Simulation summary

formula  symmetry  system  experiment  method  result
Zr6MoWN12  Cm  -  -  hybrid DFT (HSE06)  theoretical smallest direct gap 2.841 eV
C3H12AlN  R3m, no. 160  (11-20) in-plane biaxial strain of +1.2%  -  HSE06+D3  theoretical smallest direct gap 6.798 eV; hole mass (harmonic mean over directions) 3.487 m_e; energy relative to the unstrained cell -0.045 meV/atom; mean in-plane stress, positive in tension 0.113 GPa
Rb2AsSnH  P21/m, no. 11  -  -  DFT (r2SCAN)  theoretical smallest direct gap 0.772 eV
Hf2PtNiSi2  R3m, no. 160  -  -  mBEEF  theoretical smallest direct gap 1.479 eV
tetradymite (Bi2Te2S)  -  sheared by +6.75% between the [1-100] and [0001] axes  unstrained Bi2Te2S (R-3m): band gap = 0.22 eV (polycrystal, from the Seebeck coefficient against temperature)  M06-SX  theoretical smallest direct gap 0.786 eV
Cu2ZnSnS4  I-42m  +2.25% uniaxial strain along [110]  -  DFT (r2SCAN)  theoretical smallest direct gap 0.293 eV
H2Ca2O3  P-3m1, no. 164  -  -  r²SCAN+rVV10  theoretical smallest direct gap 4.536 eV
Li10SiP2Se12  P42mc, no. 105  -  -  DFT (r2SCAN)  theoretical smallest direct gap 1.956 eV
BaBi2O4  R-3m, no. 166  -  -  TASK  theoretical smallest direct gap 3.934 eV
C4H4As8  P21/c  -  -  mTASK  theoretical smallest direct gap 1.122 eV
herzenbergite (SnS)  -  (001) in-plane biaxial strain of +0.8%  unstrained SnS (orthorhombic, Pnma): smallest direct gap = 1.3 eV (approximate)  TASK  theoretical smallest direct gap 2.233 eV
ScGaWO6  P-31c, no. 163  -  -  DFT-PBEsol  theoretical smallest direct gap 2.711 eV